DFT results

Tl2CdSnTe4 (space group I-42m) was studied in MS2, where its mean electron effective mass equals 0.19 m_e.
B32 CdLi was studied in PET-OMAD-S (machine-learned potential) (remark: without LO-TO splitting), where its highest zone-center phonon frequency equals 333 cm-1.
ordered W0.25Mo0.75STe (space group Pm, no. 6) (+1% biaxial strain in the (001) plane) was studied in LDA, where its density of states within about 0.4 eV of the Fermi level equals 0.367 states/eV per atom.
ordered Mg0.5Cd0.25Zn0.25O (space group P4mm, no. 99) was studied in LDA, where its mean electron effective mass equals 0.25 m_e.
LiNaSiH6 (space group F-43m, no. 216) (+1% uniaxial strain along [111]) was studied in PBEsol+D3(BJ), where its volume equals 9.1 Å³/atom.
Within PET-OMat-S (machine-learned potential), ordered Mg0.25Zn0.75O (space group Amm2, no. 38) (-0.8% uniaxial strain along [010]) is found to have a volume of 12.3 Å³/atom.
Within PBEsol, Ta2InLuO8 (space group P2, no. 3) (+1.5% biaxial strain in the (001) plane) is found to have a mean electron effective mass of 2.02 m_e.
Within optB88-vdW, ordered WSe0.5Te1.5 (space group P2_1/m, no. 11) is found to have a calculated band gap of 0.00 eV.
In experiments on FeO (Fm-3m), the volume is 10.12 Å³/atom (298 K, diffraction). iron(II) oxide (space group Fm-3m, no. 225) (started as I4/mmm) was studied in PBE, where its volume equals 10.0 Å³/atom.
IrCoGeSi (space group Pmn2_1, no. 31) was studied in PBE (remark: doubtful: it relaxed to a cell whose proportions differ from the given one's by over 8%), where its formation energy equals -0.34 eV/atom.
BiAlSc2O6 (space group R3, no. 146) (+2% biaxial strain in the (0001) plane) was studied in PET-MAD-S 1.6 (machine-learned potential), where its volume equals 11.8 Å³/atom.
dinickel germanide (space group P6_3/mmc, no. 194) (+3% uniaxial strain along [0001]) was studied in PBEsol, where its calculated band gap equals 0.00 eV.
Within PBE, Pb2Ge3C5 (space group C2, no. 5) is found to have a mean electron effective mass of 0.10 m_e.
Within MACE-MPA-0 (machine-learned potential), Ta2Li16N8O (space group R-3, no. 148) (+1.5% biaxial strain in the (0001) plane) is found to have a volume of 10.1 Å³/atom.
Within PBE, ordered Si0.5Sn0.5 (space group Imm2, no. 44) (+2.4% biaxial strain in the (001) plane) is found to have an energy relative to the unstrained cell of 9.084 meV/atom and a mean in-plane stress, positive in tension of 2.096 GPa.
Within MS2, Zr3GeO8 (space group C2/m, no. 12) (on the lattice of Sn3GeO8) is found to have a calculated band gap of 2.75 eV.